DFT results

Task: estimate the PET-OMAD-S (machine-learned potential) result for half-Heusler MgAuSn (space group F4̄3m, cubic).
Answer: ΔE_f -0.47 eV atom⁻¹

Q: What does PBE+SOC give for BAlAsSb (space group R3m)?
A: The reciprocal of the direction-averaged inverse hole effective mass is 0.216 m_0.

Task: estimate the PBEsol result for SnSi₂Ge₃ (space group Cm, monoclinic) (remark: doubtful: it includes the strain energy of another functional's geometry).
Answer: ΔE_f 0.06 eV atom⁻¹

Task: estimate the PBE result for VTaSe₄ (space group Cmmm, orthorhombic).
Answer: maximum first-shell V–neighbour separation r_max 2.604 Å

Task: estimate the PBE result for NaCl-type BaSe ((001) plane strained biaxially by -0.75%).
Answer: volume per atom 36.6 Å3/atom
In experiments on unstrained BaSe (Fm-3m), the volume is 35.94 Å³/atom (diffraction).

Task: estimate the GW (G0W0 from PBE) result for HfZrO4 (space group P-4m2) (+3% uniaxial strain along [110], other dimensions held).
Answer: calculated direct band gap 5.655 eV

Q: What does MS2 give for MnBr2 (space group C2/m) (+0.8% biaxial strain in the (001) plane) (remark: doubtful)?
A: The electron band mass is 1.85 m_0.

Task: estimate the r2SCAN+rVV10 result for SnPt₂Te₆ (space group P3̄m1, trigonal).
Answer: density of states N(E) averaged over approximately E_F ± 0.2 eV 0.441 states/eV per atom

Task: estimate the SCAN result for W2V3C5 (space group I-4m2).
Answer: calculated E_gap 0.00 eV

Q: What does HSE06 give for hexagonal diamond Si (+2.4% strain applied along the [0001] axis)?
A: The calculated direct band gap is 1.950 eV.
In the lab, unstrained Si (Fd-3m) shows a smallest direct gap of 3.4 eV (300 K).

Q: What does PBEsol give for a two-dimensional crystal of VOBr (ε_xx = +4%, other strain components zero, x ∥ shortest lattice vector)?
A: The total magnetic moment per atom is 0.67 μB/atom.

Task: estimate the PET-OMat-S+D3(BJ) (machine-learned potential) result for HfZr₂TiO₈ (space group P4̄2m, tetragonal) (ε_biax = +1.5% in the (001) plane, all other strains zero).
Answer: strain energy E_s 7.429 meV atom⁻¹ and direction-averaged in-plane stress σ_ip (positive for tension) 7.011 GPa

Task: estimate the PBE result for LuScTa₂O₈ (space group P2, monoclinic).
Answer: volume per atom 12.3 Å3/atom

Task: estimate the r2SCAN result for HfTiO₄ (space group Pc, monoclinic) (-0.75% strain applied along the [001] axis) (remark: doubtful).
Answer: reciprocal of the direction-averaged inverse hole effective mass 1.331 m_0

Task: estimate the PBEsol result for AlAsO₄ (space group I4̄, tetragonal) (-1% strain applied along the [001] axis).
Answer: unit cell dimension a 5.142 Å, lattice parameter c 7.489 Å, calculated density 2.783 g/cm³, mean nearest-neighbor separation 1.706 Å, min. As–1NN distance 1.696 Å and maximum first-shell As–neighbour separation r_max 1.696 Å
Experiment gives unstrained AlAsO4 (trigonal, P3121) a density of 3.25 g/cm³ (298 K).

Task: estimate the PBE result for GaAlPSb (space group R3m, rhombohedral).
Answer: calculated E_gap 0.29 eV